With SevenNet-0 (machine-learned potential), we obtain for Pt2NiCu3 [Cm, #8] (remark: without LO-TO splitting) a top zone-centre optical mode of 247 cm⁻¹.
Calculations on tetragonal BaTiO3 [P4mm] (+1% uniaxial strain along [001], other dimensions held) with PBEsol yield a calculated energy band gap of 1.76 eV. In experiments on BaTiO3 (P4mm), the band gap is 3.2 eV (undoped).
With HSE06, we obtain for VTaO2Se2 [Cmmm] a calculated energy band gap of 0.00 eV.
With PBE, we obtain for Li8TiO6 [R-3, #148] (remark: without LO-TO splitting) a top zone-centre optical mode of 637 cm⁻¹.
With vdW-DF-C09, we obtain for InGaSbCl [P3m1] (at 1 GPa) a V/N of 24.9 A^3/atom.
Calculations on ordered Hf0.5Ti0.5O2 [P-3m1, #164] with HSEsol yield a calculated Eg^dir of 3.955 eV.
With LDA, we obtain for NaCl (remark: without LO-TO splitting) a top zone-centre optical mode of 195 cm⁻¹. In the lab, NaCl (Fm-3m) shows a highest zone-centre phonon of 164 cm⁻¹ (film, far-infrared transmission).
Calculations on CoNi3Sn4 [R3] with PBE yield a calculated energy band gap of 0.00 eV.
Calculations on MgGeN2 [R-3m, #166] ((0001) in-plane biaxial strain of +2%) with LDA yield a calculated Eg^dir of 2.471 eV. Measurements on MgGeN2 (Pna21) find a band gap of 4.28 eV (film, optical transmittance).
With r2SCAN+rVV10, we obtain for ordered WS0.5Se0.75Te0.75 [P3m1, #156] (remark: doubtful: the gap is so narrow that the bands may be crossed or inverted) a calculated energy band gap of 0.05 eV.
With r2SCAN, we obtain for a free-standing 2D crystal of HfSeTe an ionization potential (IP) of 5.02 eV.
With HSE06, we obtain for Sc2O3 [R-3c, #167] a calculated Eg^dir of 6.108 eV. When Sc2O3 (Ia-3) is measured, the band gap is 6.0 eV (approximate).
Calculations on Mg5Zn2O7 [I4/mmm] (+2.4% uniaxial strain along [001]) with PBE yield a unit cell dimension a of 3.005 Å, a lattice constant c of 30.61 Å, a density of 4.376 g/cm3, an average distance from each atom to its closest neighbor of 2.125 Å, a minimum first-shell coordination distance d_min of Mg of 2.125 Å and a longest Mg–neighbour distance in the first coordination sphere of 2.186 Å.
With RPBE, we obtain for CSi2O6 [C2] (remark: doubtful: it includes the strain energy of another functional's geometry) a formation energy from the elements of -1.85 eV atom⁻¹.
Calculations on MgLi [Pm-3m] (on the lattice of MgAg) with PBE yield an average distance from each atom to its closest neighbor of 2.887 Å and an average distance from the Li site to its 8 nearest neighbors of 2.887 Å.
With PBE, we obtain for Mn2Fe2PdNi3 [Pmmm, #47] a unit cell dimension a of 3.545 Å, a unit-cell parameter b of 3.774 Å, a lattice constant c of 7.458 Å, a density of 8.389 g/cm3, an average distance from each atom to its closest neighbor of 2.538 Å and a minimum first-shell coordination distance d_min of Ni of 2.509 Å.
With MACE-MPA-0 (machine-learned potential), we obtain for γ′-Fe3NiN (at p = 3 GPa) a V/N of 10.4 A^3/atom.
With PET-OMat-S (machine-learned potential), we obtain for Th2Cu [I4/mcm, #140] a formation energy from the elements of -0.08 eV atom⁻¹.
Calculations on Pt3Zn3Ga2 [Pmm2] (on the lattice of Pt3Zn3Sn2) with PBEsol yield a DOS within ~0.2 eV of EF of 0.367 states/eV per atom.
Calculations on TaWS4 [P-6m2] (on the lattice of TaWSe4) with PW91 yield a DOS within ~0.2 eV of EF of 0.416 states/eV per atom.
With PBE, we obtain for Ge3C [C2/m, #12] ((010) in-plane biaxial strain of +2%) a V/N of 18.0 A^3/atom.
Calculations on Sr2N [R-3m, #166] with r2SCAN+D3(BJ) yield a density of 3.583 g/cm3, an average distance from each atom to its closest neighbor of 2.595 Å, a unit cell dimension a of 3.821 Å, a lattice constant c of 20.80 Å and an average distance from the Sr site to its 3 nearest neighbors of 2.595 Å. Experiment gives it a density of 3.547 g/cm³ (X-ray) and a = 3.85 Å.
With rev-vdW-DF2, we obtain for GeSiC2 [P-6m2] a directional harmonic mean hole mass ⟨1/mh*⟩⁻¹ of 0.521 m0, a G_Hill of 51.64 GPa, a polycrystalline Young's modulus (Hill) of 128.8 GPa, a C11 of 470.8 GPa and a C12 of 156.0 GPa.
With r2SCAN, we obtain for Ni3Pd [Fm-3m, #225] a formation energy from the elements of 0.13 eV atom⁻¹.
Calculations on Pb2Sn4Se3Te3 [P2/m] with PET-MAD-S 1.6 (machine-learned potential) yield a V/N of 30.8 A^3/atom.
Calculations on Ta2CrC3 [Immm, #71] (biaxially strained by +2% in the (001) plane, cell otherwise fixed) with PBE yield a calculated energy band gap of 0.00 eV.
Calculations on tetragonal SrZrO3 [I4/mcm] (-0.8% uniaxial strain along [001]) with rigid-ion Morse (force field) yield a V/N of 14.1 A^3/atom. Measurements on unstrained SrZrO3 (Pnma) find a volume of 13.79 Å³/atom (diffraction).
With PBE, we obtain for Li2CuIn [Fm-3m, #225] a DOS within ~0.2 eV of EF of 0.304 states/eV per atom, a mean magnitude of the group velocity on the Fermi surface of 10.53 10⁵ m/s, a G_Hill of 20.98 GPa, a polycrystalline Young's modulus (Hill) of 54.37 GPa, a C11 of 52.60 GPa and a C12 of 40.35 GPa.
Calculations on spinel Y2CdS4 (at p = 0.5 GPa) with LDA yield a conduction-band effective mass of 0.20 m0.
Calculations on HfSi2 [Fddd] with PBE yield a V/N of 16.2 A^3/atom. As measured, HfSi2 (Cmcm) has a volume of 16.23 Å³/atom (diffraction).
With PBEsol, we obtain for ordered SnZr0.5Ti0.5O3 [P4mm, #99] a directional harmonic mean hole mass ⟨1/mh*⟩⁻¹ of 0.463 m0.
With HSE06@PBE, we obtain for Hf2GeSiO8 [Pm] (+4.5% shear strain between [001] and [010]) a calculated energy band gap of 4.45 eV.